Computed values

* Pd4Au2Ag [P1], neutral Au vacancy (next to 3 Ag, 1 Au and 8 Pd), 28-atom cell, from the pure elements: DFT (PBEsol) formation energy E_f 1.71 eV
* Li2ThTl2S4 [C2/m, monoclinic], neutral native Tl interstitial, 36-atom supercell, referenced to the pure elements: MACE-MPA-0 (machine-learned potential) formation energy E_f 0.76 eV
* Pb2FeBiO6(010) surface [C2/m, monoclinic], film 8.5 angstroms in thickness: DFT (PBEsol) (remark: not the ground state) E_surf 0.82 J/m^2
* rock-salt MgSe [Fm-3m], Be substituting for Mg, 1 in 27: r2SCAN+SOC substitutional energy 2.28 eV
* ordered Cs0.4Li0.6I [C2/m, monoclinic]: r2SCAN meta-GGA formation energy per atom -1.67 eV/atom
* chalcopyrite ZnGeAs2 [I-42d, tetragonal], substitutional Bi on the Ge site, 1 in every 8 substituted: HSE06 hybrid DFT theoretical max. energy gap near EF 0.209 eV, theoretical gap between the highest occupied and lowest unoccupied levels 0.000 eV; vs lab value: undoped ZnGeAs2 (I-42d): band gap = 1.15 eV
* RhBiS2 [R-3m, rhombohedral]: DFT (PBEsol) density of states within about 0.4 eV of the Fermi energy 0.255 states/eV per atom, modulus of rigidity (Hill average) 21.73 GPa, VRH-averaged elastic modulus E 60.55 GPa, stiffness matrix element C11 143.3 GPa, stiffness matrix element C12 66.83 GPa, stiffness matrix element C13 58.17 GPa
* CsBiSe2 [R-3m, rhombohedral], substitutional Sn on the Bi site, 1 in every 7 substituted: DFT (PBEsol) net spin magnetisation per cell 1 μB, highest spin moment of any atom 0.203 μB
* AsNO [Cc, monoclinic]: DFT-LDA average electron effective mass 0.56 m_e
* Ga4N2PAs [Pm], neutral P vacancy, 32-atom cell: DFT-LDA density of states within about 0.4 eV of the Fermi energy 0.107 states/eV per atom
* LaNi4Zn2 [I4/mmm, tetragonal]: HSE06 hybrid DFT density of states within about 0.2 eV of the Fermi energy 0.410 states/eV per atom
* CaAu2In [Fm-3m, cubic], substitutional Ga on the Au site, 1 in every 16 substituted: r2SCAN meta-GGA (remark: doubtful) substitutional energy 0.73 eV